Calculated properties

## YFe2Al2B (P4/mmm)
r2SCAN meta-GGA results
maximum atomic magnetic moment μ_max: 1.80 Bohr magnetons
μ0M: 0.00 T
Fermi-level spin polarization magnitude: 0.00 %
energetic preference for ferromagnetism over the lowest-lying alternative ordering: -59 meV per magnetic atom

## CuCrSnTe4 (Imma)
r2SCAN meta-GGA results
maximum atomic magnetic moment μ_max: 3.16 Bohr magnetons
μ0M: 0.00 T
Fermi-level spin polarization magnitude: 0.00 %
energetic preference for ferromagnetism over the lowest-lying alternative ordering: -10 meV per magnetic atom

## BiV5O10 (P1)
r2SCAN+U results
maximum atomic magnetic moment μ_max: 1.40 Bohr magnetons
μ0M: 0.45 T
energetic preference for ferromagnetism over the lowest-lying alternative ordering: 3.5 meV per magnetic atom

## La3SiN (Pnma)
r2SCAN meta-GGA results
maximum atomic magnetic moment μ_max: 0.07 Bohr magnetons
μ0M: 0.06 T
Fermi-level spin polarization magnitude: 6 %

## ordered Fe3Ge0.5Si0.5 (P4/mmm)
OFR2 results
maximum atomic magnetic moment μ_max: 2.61 Bohr magnetons
μ0M: 1.37 T
Fermi-level spin polarization magnitude: 22 %
energetic preference for ferromagnetism over the lowest-lying alternative ordering: 114 meV per magnetic atom

## Heusler Co2FeIn
r2SCAN meta-GGA results
maximum atomic magnetic moment μ_max: 3.06 Bohr magnetons
μ0M: 1.22 T
Fermi-level spin polarization magnitude: 44 %
energetic preference for ferromagnetism over the lowest-lying alternative ordering: 108 meV per magnetic atom

## Li4Ni3Ti3Sb2O16 (C2/m)
r2SCAN+U results
maximum atomic magnetic moment μ_max: 1.68 Bohr magnetons
μ0M: 0.00 T
energetic preference for ferromagnetism over the lowest-lying alternative ordering: -2 meV per magnetic atom

## millerite (NiS) (R3m)
r2SCAN meta-GGA results
maximum atomic magnetic moment μ_max: 0.57 Bohr magnetons
μ0M: 0.00 T
Fermi-level spin polarization magnitude: 0.00 %
energetic preference for ferromagnetism over the lowest-lying alternative ordering: -5 meV per magnetic atom
experiment: NiS (NiAs type, P63/mmc): ordered moment = 1.66 μB (for Ni, 4.2 K, neutron diffraction)

## kagome Fe3Sn2 (R-3m)
r2SCAN+rVV10 results
maximum atomic magnetic moment μ_max: 2.59 Bohr magnetons
μ0M: 1.04 T
Fermi-level spin polarization magnitude: 26 %
energetic preference for ferromagnetism over the lowest-lying alternative ordering: 11 meV per magnetic atom
experiment: ordered moment = 2.1 μB (single crystal, for Fe, 5 K, saturation magnetization per Fe), net moment = 1.26 μB/atom (roughly, at 5 K, by magnetometry, on a single crystal)

## Rb3MnO3 (P21/c)
r2SCAN+U results
maximum atomic magnetic moment μ_max: 3.12 Bohr magnetons
μ0M: 0.00 T
energetic preference for ferromagnetism over the lowest-lying alternative ordering: -32 meV per magnetic atom

## TiV3O9 (P21)
r2SCAN+U results
remark: the magnetic order is undecided
maximum atomic magnetic moment μ_max: 0.71 Bohr magnetons
μ0M: 0.074 T
energetic preference for ferromagnetism over the lowest-lying alternative ordering: 0.0 meV per magnetic atom

## Sr2CrSbO6 (C2/m)
r2SCAN+U results
maximum atomic magnetic moment μ_max: 2.43 Bohr magnetons
μ0M: 0.00 T
energetic preference for ferromagnetism over the lowest-lying alternative ordering: -1 meV per magnetic atom
experiment: Sr2CrSbO6 (P-1): ordered moment = 2.368 μB (for Cr, 2 K, neutron powder diffraction)

## Rb12Au5Bi (Immm)
r2SCAN meta-GGA results
remark: the magnetic order is undecided
maximum atomic magnetic moment μ_max: 0.10 Bohr magnetons
μ0M: 0.02 T
Fermi-level spin polarization magnitude: 28 %

## NiAs-type nickel(II) telluride (P63/mmc)
r2SCAN meta-GGA results
remark: the magnetic order is undecided
maximum atomic magnetic moment μ_max: 0.46 Bohr magnetons
μ0M: 0.00 T
Fermi-level spin polarization magnitude: 0.00 %
energetic preference for ferromagnetism over the lowest-lying alternative ordering: -2 meV per magnetic atom

## CoNb3S6 (P6322)
r2SCAN meta-GGA results
maximum atomic magnetic moment μ_max: 2.09 Bohr magnetons
μ0M: 0.00 T
Fermi-level spin polarization magnitude: 0.00 %
energetic preference for ferromagnetism over the lowest-lying alternative ordering: -10 meV per magnetic atom
experiment: ordered moment = 1.64 μB (for Co, 10 K, powder neutron diffraction)

## K3Cr11S18 (C2/m)
r2SCAN meta-GGA results
maximum atomic magnetic moment μ_max: 2.76 Bohr magnetons
μ0M: 0.00 T
energetic preference for ferromagnetism over the lowest-lying alternative ordering: -19 meV per magnetic atom

## BaNi4O8 (R-3m)
r2SCAN+U results
maximum atomic magnetic moment μ_max: 1.67 Bohr magnetons
μ0M: 0.00 T
energetic preference for ferromagnetism over the lowest-lying alternative ordering: -2 meV per magnetic atom

## Cs4Co3F10 (Cmce)
HSE06 hybrid DFT results
maximum atomic magnetic moment μ_max: 2.65 Bohr magnetons
μ0M: 0.00 T

## CaLa3H8 (Pm-3m)
r2SCAN meta-GGA results
remark: the magnetic order is undecided
maximum atomic magnetic moment μ_max: 0.04 Bohr magnetons
μ0M: 0.06 T
Fermi-level spin polarization magnitude: 22 %

## Cu3SiO4 (P4/n)
r2SCANh results
maximum atomic magnetic moment μ_max: 0.71 Bohr magnetons
μ0M: 0.00 T
energetic preference for ferromagnetism over the lowest-lying alternative ordering: -2 meV per magnetic atom

## CoNiGa2 (P4/mmm)
r2SCAN meta-GGA results
maximum atomic magnetic moment μ_max: 0.90 Bohr magnetons
μ0M: 0.21 T
Fermi-level spin polarization magnitude: 7 %
energetic preference for ferromagnetism over the lowest-lying alternative ordering: 23 meV per magnetic atom

## MnGa6 (P21/m)
r2SCAN meta-GGA results
maximum atomic magnetic moment μ_max: 2.87 Bohr magnetons
μ0M: 0.00 T
Fermi-level spin polarization magnitude: 0.00 %
energetic preference for ferromagnetism over the lowest-lying alternative ordering: -70 meV per magnetic atom

## LiVF3 (R3c)
r2SCAN+U results
maximum atomic magnetic moment μ_max: 2.28 Bohr magnetons
μ0M: 0.64 T
energetic preference for ferromagnetism over the lowest-lying alternative ordering: 1 meV per magnetic atom

## CuFeO3 (R-3)
HSE06 hybrid DFT results
maximum atomic magnetic moment μ_max: 3.90 Bohr magnetons
μ0M: 0.72 T